DFT results

In experiments on MgZnO2 (alloy, P63mc), the band gap is 4.5 eV (film). MgZnO2 (P-4m2) (-2% uniaxial strain along [001]) was studied in r²SCAN, where its calculated band-gap energy equals 2.54 eV.

MgPd3Ag2 (P-3m1) was studied in LDA (VWN), where its density of states within about 0.2 eV of the Fermi energy equals 0.210 states/eV per atom.

Within r²SCAN, Mg2Co3In (Cmmm) (on the lattice of Mg2Rh3In) is found to have a density of states within about 0.2 eV of the Fermi energy of 0.563 states/eV per atom, a spin polarization ratio near the Fermi energy of -52.95 % and a maximum local spin moment of 1.877 Bohr magnetons.

Cd2ZnTe3 (P3m1) was studied in HSE, where its calculated band-gap energy equals 1.54 eV.

Within HISS, CrCoPd2 (P4/mmm) (remark: doubtful: it relaxed to a cell whose proportions differ from the given one's by over 8%) is found to have a net magnetic moment μ of 1.63 μ_B/atom.

Within HSE, Ti2CuPd5 (I4/mmm) is found to have a density of states within about 0.2 eV of the Fermi energy of 0.246 states/eV per atom, a spin polarization ratio near the Fermi energy of 70.33 % and a maximum local spin moment of 0.718 Bohr magnetons.

Within PET-OMAD-S (machine-learned potential), Ga2Al2P3As (P3m1) is found to have a cell volume per atom of 20.9 Å^3/atom.

Within BLYP, HfTaAg (P4/nmm) is found to have a density of states within about 0.2 eV of the Fermi energy of 0.850 states/eV per atom.

Within GGA-PBEsol, CsKLi2Cl4 (Cmmm) is found to have a cell volume per atom of 28.7 Å^3/atom.

Within r2SCAN+SOC, Au6TeSe6 (R-3m) is found to have an enthalpy of formation of 0.14 eV atom⁻¹.

Ti2VMoN2 (Imm2) was studied in TM, where its calculated band-gap energy equals 0.00 eV.

Within r2SCAN+D4, BSiPN4 (R3) is found to have a lowest zone-center optical phonon frequency (negative if imaginary) of 194.1 1/cm, a direction-averaged optical dielectric constant of 3.551, a polarization-averaged long-wavelength refractive index of 1.884 and a linear birefringence (e-ray index minus o-ray index) of -0.018.